Within r²SCAN, D023 MnPd3 (#139) (-4.5% (001) biaxial strain, out-of-plane dimension fixed) is found to have a N(E) within ~0.2 eV of EF of 0.656 states/eV per atom, a degree of spin polarisation around EF of -23.91 %, a maximum local spin moment of 4.079 μ_B, a ΔE vs. the undeformed cell of 75.36 meV per atom and a half-trace of the in-plane stress tensor (compression negative) of -20.50 GPa. Experimentally, MnPd3 (I4/mmm) has an ordered moment of 4 μB (for Mn, give or take 0.2, by neutron diffraction, on a polycrystal).
Within GGA-PBEsol, Si2CGe (Cmm2) (+1% uniaxial strain along [001]) is found to have a V/N of 15.1 Å³/atom.
ordered AlTa0.5Nb0.5O4 (#8) was studied in r²SCAN, where its calculated minimum vertical band gap equals 4.333 eV.
LiAlSe2 (#122) was studied in mBEEF, where its calculated minimum vertical band gap equals 3.970 eV. In experiments on LiAlSe2 (Pna21), the band gap is 3.6 eV (powder, optical band gap).
CSi5 (R32) (+1% biaxial strain in the (0001) plane, other dimensions held) was studied in GGA-PBEsol, where its ΔE vs. the undeformed cell equals 2.849 meV per atom and its half-trace of the in-plane stress tensor (compression negative) equals 2.828 GPa.
Within SevenNet-0 (machine-learned potential), Mg3VIr4 (R-3m) is found to have a minimum optical phonon frequency ω_min at the Γ point (imaginary modes negative) of 65.07 cm⁻¹.
In2BiAs (#115) was studied in RPA@r²SCAN, where its heat of formation equals -0.11 eV atom⁻¹.
Within GGA-PBEsol, AgAlSiO4 (#82) is found to have a cell length a of 4.955 Å, a unit cell dimension c of 7.657 Å, a volumetric mass density of 4.008 g cm⁻³ and an average nearest-neighbour interatomic distance of 1.760 Å.
Within HSE, U2TlSe6 (#71) ((001) biaxial strain, ε = +3.6%) is found to have a N(E) within ~0.2 eV of EF of 0.097 states/eV per atom, a degree of spin polarisation around EF of 7.54 % and a maximum local spin moment of 1.934 μ_B.
Within r²SCAN-L, InGaP2 (P3m1) (+3% biaxial strain in the (0001) plane) is found to have a calculated E_gap of 0.46 eV. Experimentally, unstrained Ga0.5In0.5P (alloy, F-43m) has a band gap of 1.92 eV (298 K, totally disordered alloy, near 1:1 Ga:In).
TiFePd2 (#139) was studied in GGA-PBEsol, where its C12 equals 170.3 GPa, its C13 equals 141.9 GPa, its C33 equals 300.8 GPa, its C44 equals 112.4 GPa, its maximum local spin moment equals 2.591 μ_B and its Poisson's ratio νH in the Hill approximation equals 0.297.
PrAg3Sb2 (P-3m1) was studied in SevenNet-0 (machine-learned potential), where its minimum optical phonon frequency ω_min at the Γ point (imaginary modes negative) equals 50.99 cm⁻¹.
Within r²SCAN, SrPd2In (#51) ((001) biaxial strain, ε = -1%) is found to have a V/N of 22.5 Å³/atom.
C6H14N2Te10 (#2) (-1.6% axial strain in the [100] direction) was studied in rVV10, where its hole effective mass (harmonic mean over directions) equals 0.778 m_0, its ΔE vs. the undeformed cell equals 0.246 meV per atom and its applied uniaxial stress (σ > 0 for tension) equals -0.220 GPa.
Bi3SbSTe5 (R3m) was studied in vdW-DF, where its calculated minimum vertical band gap equals 0.572 eV.
CSe (#62) (at p = 0.5 GPa) was studied in HSE06+D3, where its lowest photon energy hν with α ≥ 10 μm⁻¹ equals 4.050 eV, its optical reflectivity at a wavelength of 589 nm equals 10.87 %, its refractive index at a wavelength of 589 nm equals 1.984, its 589 nm extinction coefficient equals 0.000, its refractive index at a wavelength of 193 nm equals 1.044 and its 193 nm extinction coefficient equals 1.227.
PbTa2O6 (#123) was studied in r²SCAN, where its V/N equals 13.9 Å³/atom.
MgBi2O6 (#136) ((001) biaxial strain, ε = +2%) was studied in r²SCANh, where its calculated minimum vertical band gap equals 0.746 eV. Experimentally, unstrained MgBi2O6 (P42/mnm) has an optical gap of 1.61 eV (diffuse reflectance).
CuInSeS (#1) (P1 chemical order, 58% hetero-pairs) was studied in r²SCAN+SOC (remark: doubtful: it includes the strain energy of another functional's geometry), where its heat of formation equals -0.57 eV atom⁻¹.
CoRu3Ni3 (Imm2) was studied in GGA-PBEsol, where its net magnetization equals 0.29 μB/atom.
V4CrMn (P4/mmm) (+2.4% biaxial strain in the (100) plane, other dimensions held) was studied in GGA-PBEsol, where its calculated E_gap equals 0.00 eV.
RhPdP (P4/nmm) (on the lattice of RhPdAs) was studied in GGA-PBEsol, where its B0 equals 115 GPa.
Within GGA-PBEsol, CoRh4 (#87) is found to have a N(E) within ~0.2 eV of EF of 1.355 states/eV per atom, a degree of spin polarisation around EF of -1.59 %, a GH of 155.0 GPa, a VRH Young's modulus of 390.6 GPa, a C11 of 450.6 GPa and a C12 of 166.3 GPa.
TiAlB4 (#191) ((11-20) biaxial strain, ε = +3%) was studied in CHGNet 0.3.0 (machine-learned potential), where its V/N equals 8.8 Å³/atom.
Within LAK, CdNb2O6 (#12) ((001) biaxial strain, ε = -3.6%) is found to have a median energy of optical transitions of 8.081 eV.
Within r²SCAN, Nb2ZrGeO8 (#121) is found to have a V/N of 10.6 Å³/atom.
Within r²SCAN, CaPt3Si2 (#191) (lattice parameters set to CaNi3Si2 values) is found to have a C33 of 753.8 GPa, a C44 of 155.3 GPa, a Poisson's ratio νH in the Hill approximation of 0.332, a speed of sound (longitudinal, polycrystalline) of 6.752 km/s, a transverse wave speed cT in a polycrystalline solid of 3.385 km/s and an elastic Debye temperature θD of 470.9 K.
GeF4 (#15) ((010) biaxial strain, ε = +1%) was studied in vdW-DF-cx, where its calculated minimum vertical band gap equals 5.166 eV.
SrCo2SiGe (I4mm) was studied in MACE-MPA-0 (machine-learned potential), where its minimum optical phonon frequency ω_min at the Γ point (imaginary modes negative) equals 128.5 cm⁻¹.
Within MACE-MPA-0 (machine-learned potential), ordered Na0.5Li0.5In0.5Ga0.5S2 (#5) is found to have a V/N of 24.1 Å³/atom.
Within CHGNet 0.3.0 (machine-learned potential), GdY3Cu2O8 (Amm2) (+1% uniaxial strain along [010]) is found to have a V/N of 12.8 Å³/atom.
SrAuO2 (C2/m) (-1.5% uniaxial strain along [010]) was studied in r²SCAN, where its conduction-band effective mass equals 0.53 m_0.